Calculated properties

1. cadmium thiogallate (CdGa₂S₄), at p = 1.5 GPa: PBEsol average volume per atom 21.4 A^3/atom; vs measured: CdGa2S4 (I-4) at ambient pressure: volume 22.37 Å³/atom (diffraction)
2. hcp zinc metal, at p = 20 GPa: LDA average volume per atom 11.5 A^3/atom; vs measured: Zn (P63/mmc) at ambient pressure: volume 15.21 Å³/atom (diffraction)